First-principles data

compound, symmetry, system, functional, calculated Eg (direct) [eV], lab value
alpha-quartz O2Si, "P3221, no. 154", +2.4% (10-10) biaxial strain, AM05, 5.752, "unstrained O2Si (P42/mnm): optical gap = 8.75 eV (single crystal, 290 K, optical absorption threshold)"